Computed values

We ran DFT (LDA) on TaRuSb in F-43m and found that its volume per atom is 18.7 Å^3/atom. We ran DFT-r2SCAN on TiVSiGe in Cmm2 and found that its volume per atom is 14.3 Å^3/atom. When hcp cadmium (at 3 GPa) is calculated with DFT-PBEsol, the volume per atom is 19.9 Å^3/atom. When Cd (P63/mmc) at ambient pressure is measured, the volume is 21.59 Å³/atom (diffraction). We ran r2SCAN+D3(BJ) on Hf3CN2 in P-3m1 and found that its volume per atom is 11.8 Å^3/atom. When Ga3P2As in P3m1 is calculated with DFT-PBE, the volume per atom is 22.2 Å^3/atom. We ran DFT-PBEsol on chalcopyrite copper indium telluride and found that its volume per atom is 29.6 Å^3/atom. As measured, it has a volume of 29.33 Å³/atom (diffraction). When Sr in Fm-3m is calculated with DFT-r2SCAN, the volume per atom is 56.8 Å^3/atom. Experiment gives Sr (Fm-3m) a volume of 56.32 Å³/atom (diffraction). When rock-salt SrSe in Fm-3m is calculated with DFT-PBE, the volume per atom is 31.3 Å^3/atom. Experimentally, SrSe (Fm-3m) has a volume of 30.23 Å³/atom (diffraction). We ran DFT-PBE on B2 HfOs and found that its volume per atom is 17.3 Å^3/atom. Experiment gives it a volume of 16.99 Å³/atom (diffraction). When brucite (MgH2O2) (-1% uniaxial strain parallel to [11-20]) is calculated with PET-OMat-S+D3(BJ) (machine-learned potential), the volume per atom is 7.9 Å^3/atom. When unstrained MgH2O2 (P-3m1) is measured, the volume is 8.20 Å³/atom (diffraction). When TaZrC2 in P4/mmm is calculated with DFT-PBEsol, the volume per atom is 11.7 Å^3/atom. When Mg2SiO4 in Fd-3m (+1.6% biaxial strain in the (001) plane) is calculated with rigid-ion Morse (force field), the volume per atom is 9.9 Å^3/atom. In experiments on unstrained Mg2SiO4 (Fd-3m), the volume is 9.36 Å³/atom (diffraction). When GaAl2As2Sb in I-4m2 is calculated with DFT-r2SCAN, the volume per atom is 25.0 Å^3/atom. When cubic barium fluoride in Fm-3m is calculated with PBE+D3, the volume per atom is 20.6 Å^3/atom. Experimentally, it has a volume of 19.86 Å³/atom (diffraction). We ran DFT-PBEsol on wurtzite silicon carbide (at 10 GPa) and found that its volume per atom is 9.9 Å^3/atom. Experimentally, SiC (P63mc) at ambient pressure has a volume of 10.34 Å³/atom (diffraction). We ran DFT (LDA) on Ga2AlN3 in P3m1 and found that its volume per atom is 10.9 Å^3/atom. When diamond (carbon) (-0.8% uniaxial strain parallel to [001]) is calculated with PBE+D4, the volume per atom is 5.6 Å^3/atom. Measurements on unstrained C (Fd-3m) find a volume of 5.67 Å³/atom (303 K, diffraction). We ran rSCAN on ScInN2 in P-4m2 (+0.5% biaxial strain in the (001) plane) and found that its volume per atom is 15.1 Å^3/atom. We ran DFT-r2SCAN on D03 Cu3Al (at 15 GPa) and found that its volume per atom is 11.1 Å^3/atom. When Ga in Cmce (+1% uniaxial strain along [100]) is calculated with DFT-r2SCAN, the volume per atom is 19.2 Å^3/atom. Measurements on unstrained Ga (Cmce) find a volume of 19.47 Å³/atom (diffraction). When IrCuIn2 in P4/mmm is calculated with DFT-PBEsol, the volume per atom is 16.5 Å^3/atom. We ran DFT-PBE on gamma-molybdenum monocarbide in P-6m2 (+0.75% uniaxial strain parallel to [11-20]) and found that its volume per atom is 10.4 Å^3/atom. When vacancy-ordered double perovskite rubidium hexachloroplatinate is calculated with DFT-r2SCAN, the volume per atom is 27.5 Å^3/atom. Measurements on Rb2PtCl6 (Fm-3m) find a volume of 26.81 Å³/atom (diffraction). We ran DFT-PBEsol on wurtzite CdS in P63mc (at 6 GPa) and found that its volume per atom is 22.9 Å^3/atom. Measurements on CdS (P63mc) at ambient pressure find a volume of 25.12 Å³/atom (diffraction).